{"formula": "zinc-blende boron phosphide", "sg": "F4̄3m", "case": "biaxially strained by -0.75% in the (110) plane", "xc": "HSE06@PBE", "calculated smallest direct gap [eV]": 4.239, "expt.": "BP (F-43m): smallest direct gap 4.25 eV (film, photo- and electroreflectance)"}
{"formula": "CaCl2", "sg": "Fm-3m", "xc": "GW (G0W0 from PBE)", "calculated smallest direct gap [eV]": 7.781, "expt.": "CaCl2 (Pnnm): band gap 10.5 eV (single crystal, XPS and quantum yield)"}
{"formula": "cubic sodium telluride", "sg": "Fm3̄m", "xc": "GW (G0W0 from PBEsol)", "calculated smallest direct gap [eV]": 3.420}
{"formula": "sphalerite zinc telluride", "case": "biaxially strained by -0.5% in the (110) plane", "xc": "HSE06 hybrid DFT", "calculated smallest direct gap [eV]": 2.284, "expt.": "unstrained ZnTe (F-43m): band gap 2.26 eV (bulk)"}
{"formula": "cubic Li2 Na1 P1", "sg": "Fm3̄m", "xc": "GW (G0W0 from PBE)", "calculated smallest direct gap [eV]": 3.409}
{"formula": "half-Heusler ScNiSb", "sg": "F-43m", "case": "at 7.5 GPa", "xc": "LDA (VWN)", "calculated smallest direct gap [eV]": 1.419}
{"formula": "NaCl-type barium telluride", "xc": "PBE0@PBE", "calculated smallest direct gap [eV]": 3.288}
{"formula": "hexagonal La2O2S", "sg": "P-3m1", "case": "+1.6% biaxial strain in the (0001) plane", "xc": "HSE06@PBE", "calculated smallest direct gap [eV]": 4.869}